First-principles data

PET-OMat-S (machine-learned potential) run on w-boron nitride (P6_3mc), (0001)-plane biaxial strain: -2.25%, cell clamped out of plane (remark: without LO-TO splitting) finished: highest zone-center phonon = 1151 cm-1 [observed: unstrained BN (hexagonal, AA' stacking, P63/mmc): highest zone-centre phonon = 1366 cm⁻¹ (Raman spectroscopy)]
DFT-r2SCAN run on SnSb2Se2Te2 (R-3m), (0001)-plane biaxial strain: +1.6%, cell clamped out of plane finished: mean distance to the nearest neighbour = 2.996 Å, shortest distance from Sb to its first shell of neighbours = 3.016 Å, longest distance from Sb to its first shell of neighbours = 3.254 Å
PBE+U run on CdTaVO6 (P-1), P-1 order with 33% unlike pairs (remark: doubtful: it includes the strain energy of another functional's geometry) finished: energy relative to the Cm order = -8.397 meV/atom
DFT-PBE run on Pd5PbGe (R3m) finished: lattice constant a = 4.549 Å, lattice constant c = 20.89 Å, density = 10.80 g/cm³, mean distance to the nearest neighbour = 2.577 Å